formula  symmetry  system  experimental value  theory  remark  E_form [eV/atom]
W3VGe2Si6  C2/m  -  -  r2SCAN  -  -0.21
ordered LiSbSe0.5S1.5  Pm  -  -  PET-OMat-S (machine-learned potential)  -  -0.64
HgNa2O2  I4/mmm  -  -  PBE+D3(BJ)  doubtful: it includes the strain energy of another functional's geometry  -1.15
GeSb2SeTe3  R3m  2D sheet, number of layers: 1  -  rev-vdW-DF2  -  -0.07
NiCoSi2  Pmn21  -  -  PET-OMat-S (machine-learned potential)  -  -0.51
Sc4O3Se2S  C2  -  -  LDA  doubtful: it includes the strain energy of another functional's geometry  -2.60
Cu2InAlO4  R-3m  -  -  RPBE+D3  doubtful: it includes the strain energy of another functional's geometry  -1.45
LN  C2/c  -  LiNbO3 (rhombohedral, R3c): formation enthalpy -1342 kJ/mol, or -2.782 eV/atom (powder, 298 K, oxide melt solution calorimetry with thermochemical cycle)  MACE-MPA-0+D3(BJ) (machine-learned potential)  -  -2.62
Sn2SiGeS8  C2  -  -  PET-OMat-S (machine-learned potential)  -  -0.37
ordered In0.5Ga0.5Se  P-3m1  2D sheet, number of layers: 1  -  LDA  doubtful: it includes the strain energy of another functional's geometry  -0.44
Sn3HfO8  P-42m  -  -  vdW-DF  -  -2.00
NbSiAs  P4/nmm  -  -  PBE  doubtful: it includes the strain energy of another functional's geometry  -0.59
Sn3CaSe2S2  P4/mmm  -  -  vdW-DF-C09  -  -1.02
pyrite-type NiS2  Pa-3  -  formation enthalpy -131.4 kJ/mol (298 K)  PBEsol  -  -0.38
B2Nb2S7O  Cm  -  -  LDA  doubtful: it includes the strain energy of another functional's geometry  -0.93
ordered Cd0.5Hg0.5Se0.5Te0.5  P3m1  -  -  SevenNet-l3i5 (machine-learned potential)  -  -0.34
NiCoMoSi6  I4mm  -  -  PBE  -  -0.29
InAl3As2Sb2  Pm  -  -  PBEsol  -  -0.21
PdMgO2  R-3m  -  -  LDA  doubtful: it includes the strain energy of another functional's geometry  -1.54
MoSeTe  P63mc  -  -  r2SCAN+rVV10  -  -0.50
NbTiO4  Cmmm  -  -  PBEsol  doubtful: it includes the strain energy of another functional's geometry  -2.87
NiCoMn2P2  P21/m  -  -  PET-OMat-S (machine-learned potential)  -  -0.62
In6Te3SeS2  -  2D sheet  -  r2SCAN+D3(BJ)  doubtful: it includes the strain energy of another functional's geometry  -0.51
Al2CuIr  P4/mmm  -  -  PET-OMAD-S (machine-learned potential)  -  -0.57